{"compound": "LiO", "space_group": "C2/m", "system": "at 3 GPa", "method": "SCAN+rVV10", "mean atomic volume [Å3/atom]": 8.3, "experiment": "LiO (P63/mmc) at ambient pressure: volume 8.47 Å³/atom (diffraction)"}
{"compound": "ordered AgCl0.75Br0.25", "space_group": "I-42m", "method": "DFT-r2SCAN", "calculated smallest valence-to-conduction band gap at the same k-point [eV]": 1.617}
{"compound": "β-ZrSi", "space_group": "Cmcm", "system": "+3% biaxial strain in the (010) plane, other dimensions held", "method": "HISS", "D(E) averaged from about 0.2 eV below to about 0.2 eV above E_F [states/eV per atom]": 0.235, "ΔE vs. the undeformed cell [meV/atom]": 36.21, "average in-plane normal stress (+ tensile, − compressive) [GPa]": 10.33}
{"compound": "RbCs2Bi", "space_group": "Fm-3m", "method": "PET-OMAD-S (machine-learned potential)", "heat of formation [eV/atom]": -0.32}
{"compound": "InGa3P3Sb", "space_group": "P3m1", "system": "-0.8% biaxial strain in the (11-20) plane", "method": "DFT (LDA)", "mean atomic volume [Å3/atom]": 22.7}
{"compound": "GaSb (gallium antimonide)", "system": "-1% biaxial strain parallel to (001)", "method": "PET-OMat-S (machine-learned potential)", "softest optical mode frequency at q = 0 (negative if unstable) [1/cm]": 213.8, "directionally averaged lattice thermal conductivity κ_L at 300 K [W/m-K]": 25.33, "phonon thermal conductivity perpendicular to the c-axis at 300 K [W/m-K]": 25.18, "κ_ph ∥ c at 300 K [W/m-K]": 25.64, "direction-averaged lattice contribution to the thermal conductivity at 300 K with every element isotopically pure [W/m-K]": 25.94, "experiment": "unstrained GaSb (F-43m): thermal conductivity 32 W/(m K); unstrained GaSb (cubic, F-43m): thermal conductivity 0.35 W/(cm K), or 35 W/(m K) (298 K); unstrained GaSb (zincblende, F-43m): thermal conductivity 0.35 W/(cm K) (300 K)"}
{"compound": "RbKZnSn", "space_group": "P21/m", "system": "+3.6% biaxial strain in the (001) plane, other dimensions held", "method": "DD-r²SCANH", "remark": "doubtful: the k-points may have missed a band edge, or a crossing of bands", "calculated band-gap energy [eV]": 0.96}
{"compound": "rhombohedral barium titanate", "method": "DFT-PBEsol", "directionally averaged lattice thermal conductivity κ_L at 300 K [W/m-K]": 6.297, "phonon thermal conductivity perpendicular to the c-axis at 300 K [W/m-K]": 6.413, "κ_ph ∥ c at 300 K [W/m-K]": 6.064, "direction-averaged lattice contribution to the thermal conductivity at 300 K with every element isotopically pure [W/m-K]": 6.322, "experiment": "BaTiO3 (P4mm): thermal conductivity 2.9 W/(m K) (322 K), thermal conductivity 5 W/(m K) (single crystal, in the basal plane, 300 K, steady state), thermal conductivity 4 W/(m K) (along c, 300 K, steady state)"}